Computed values

* Pt3Ni3Mg2 [Pmmm, no. 47], lattice fixed to that of Pt3Ni3Zn2: mBEEF net moment 0.32 μB per atom
* SnCdTeSe [P4/mmm, no. 123]: GGA-PBEsol density of states within about 0.2 eV of the Fermi level 0.181 states/eV per atom, mean Fermi velocity 7.807 10⁵ m/s
* Fe2CoNi5 [Pmmm, no. 47], +2.4% strain along the [001] axis, no transverse cell relaxation: GGA-PBEsol density of states within about 0.2 eV of the Fermi level 0.692 states/eV per atom, spin polarisation near the Fermi level -55.60 %, largest spin moment on one atom 2.794 μB, energy relative to the unstrained cell 5.330 meV/atom, uniaxial stress, positive in tension 6.822 GPa
* Ti5Cr3C2N2 [C2, no. 5]: r²SCAN (remark: doubtful) mean distance from the Cr site to its 3 nearest neighbours 2.026 Å
* AcFeO6I [P312, no. 149]: MGGAC net moment 0.44 μB per atom
* Sr3PSb [Pmmn, no. 59]: HSE06+BSE median energy of the optical transitions 3.240 eV
* Al4B2As5Sb [P3m1, no. 156]: SevenNet-0 (machine-learned potential) (remark: without LO-TO splitting) top optical phonon 569 cm⁻¹
* sodium bismuth sulfide [R-3m, no. 166], lattice fixed to that of AgBiS2: PBEsol+D3 calculated smallest direct gap 1.268 eV [measured: NaBiS2 (alloy, Fm-3m): band gap = 1.4 eV (nanostructure, optical absorption)]
* ordered Mg0.5Zn0.5S [P-4m2, no. 115], +1.5% (001) biaxial strain, out-of-plane dimension fixed: GGA-PBEsol (remark: without LO-TO splitting) top optical phonon 334 cm⁻¹
* ditantalum silicide [I4/mcm, no. 140], uniaxial strain ε = -1.6% along [100]: r²SCAN+SOC calculated band gap 0.00 eV [measured: unstrained Ta2Si (I4/mcm): band gap = 0 eV (metallic, no gap)]
* RuAgCo [Pmm2, no. 25]: PET-OMat-S (machine-learned potential) volume 14.3 Å³ per atom
* Nd2AlNO3 [I4mm]: PBEsol+U+SOC largest spin moment on one atom 2.805 μB, largest orbital moment on one atom, in size 3.363 μB